With HISS+SOC, we obtain for La2CF2 (P-3m1) a calculated smallest direct gap of 1.732 eV and a hole mass (harmonic mean over directions) of 2.185 m_e.
Calculations on Rh2O3(II)-type In2O3 with HSE06 hybrid DFT yield a calculated smallest direct gap of 2.488 eV. Measurements on In2O3 (Ia-3) find an optical gap of 3.75 eV (undoped).
With PBE0, we obtain for Sn2Hg2ZnS5 (I-4m2) a calculated smallest direct gap of 1.740 eV.
Calculations on Ba2Sb2O7 (C2/m) with HSE06 hybrid DFT yield a calculated smallest direct gap of 4.376 eV.
Calculations on NaLi2BiBr6 (R-3) with HSE06 hybrid DFT yield a calculated smallest direct gap of 4.335 eV.
Calculations on CsCaP (P4/nmm) with optB88-vdW yield a calculated smallest direct gap of 1.976 eV.
Calculations on BaSrCa2P2O (I4mm) (uniaxial [001] strain of -0.5%) with HSE06 hybrid DFT yield a calculated smallest direct gap of 1.478 eV, an energy relative to the unstrained cell of 0.164 meV/atom and a uniaxial stress, positive in tension of -0.431 GPa.
With DFT-LDA, we obtain for SrCO3 (R3m) (+2% [1-100] uniaxial strain, lateral dimensions fixed) a calculated smallest direct gap of 4.442 eV.
With DD-r2SCANH, we obtain for CuNbO3 (C2/m) (+1.6% (001) biaxial strain) a calculated smallest direct gap of 2.447 eV. Measurements on unstrained CuNbO3 (C2/m) find a smallest direct gap of 2.09 eV (powder, diffuse reflectance).
With r2SCANh+SOC, we obtain for Ruddlesden-Popper Ba2SnO4 (I4/mmm) (uniaxial [110] strain of -1%) a calculated smallest direct gap of 4.609 eV.
With evGW@r2SCAN, we obtain for PbCl4 (C2/c) a calculated smallest direct gap of 4.666 eV.
Calculations on Hf4Se7S (Cm) with BEEF-vdW yield a calculated smallest direct gap of 0.671 eV.
Calculations on HfO2 (P-3m1) with rVV10 yield a calculated smallest direct gap of 4.649 eV. In the lab, HfO2 (monoclinic, P21/c) shows a smallest direct gap of 5.61 eV (powder, 300 K, diffuse reflectance).
Calculations on LaInO3 (P63/mmc) (-1.2% (0001) biaxial strain) with HSE06 hybrid DFT yield a calculated smallest direct gap of 4.004 eV, an energy relative to the unstrained cell of 3.006 meV/atom and a mean in-plane stress, positive in tension of -2.481 GPa.
With HSE06 hybrid DFT, we obtain for ZnCd4SSe4 (Imm2) a calculated smallest direct gap of 1.658 eV.
Calculations on ScIn3Ga2N6 (P3m1) with DD-RSH-CAM yield a calculated smallest direct gap of 1.996 eV.
Calculations on Ba2STe (R-3m) (with the lattice vectors of Pb2STe) with M06-SX yield a calculated smallest direct gap of 1.989 eV.
With HSE06 hybrid DFT, we obtain for cristobalite-type BAsO4 (I-4) (+1.2% biaxial strain in the (110) plane) a calculated smallest direct gap of 7.191 eV, an energy relative to the unstrained cell of 1.101 meV/atom and a mean in-plane stress, positive in tension of 1.644 GPa.
Calculations on HfNI (P4/nmm) with HSE06+D3(BJ) yield a calculated smallest direct gap of 3.294 eV.
Calculations on MgZn5S4Se2 (P3m1) with HSE06 hybrid DFT yield a calculated smallest direct gap of 2.814 eV.
With HSE06 hybrid DFT, we obtain for Sn3GeO8 (P-4m2) (under 2.5 GPa pressure) a calculated smallest direct gap of 3.646 eV.
With GW (G0W0 from HSE06), we obtain for Rb2NaScCl6 (Fm-3m) (with the lattice vectors of Rb2NaAlCl6) a calculated smallest direct gap of 7.809 eV and a median energy of the optical transitions of 14.26 eV.
With LDA (VWN), we obtain for Zn2SnSe4 (I-4) a calculated smallest direct gap of 0.659 eV.
Calculations on Cd3Mg3Se5Te (P3m1) with HSE06 hybrid DFT yield a calculated smallest direct gap of 1.798 eV.